Simulation summary

According to HSE06@PBE, Zn$_{3}$SeTe$_{2}$ (P3m1, #156) has a calculated minimum direct band gap of 1.413 eV.

Experimentally, bulk As2Te3 (alpha, monoclinic, C2/m) has a band gap of 0.46 eV. According to HSE06, a two-dimensional crystal of arsenic telluride (As$_{2}$Te$_{3}$) (C2/m, #12) (number of layers: 3) (remark: doubtful: the step to a band edge, which was taken from another method's bands, may not hold here) has a calculated minimum direct band gap of 0.902 eV.

At the HSE06 level, KInTe$_{2}$(101) (I4/mcm, #140) (11.1 Å thin film) shows a calculated minimum direct band gap of 2.102 eV.

Experiment gives bulk HfO2 (monoclinic, P21/c) a smallest direct gap of 5.61 eV (powder, 300 K, diffuse reflectance). According to vdW-DF-cx, a (100)-oriented surface of hafnium oxide (HfO$_{2}$) (Pca2$_{1}$, #29) (10.4 Å thin film) has a calculated minimum direct band gap of 4.138 eV.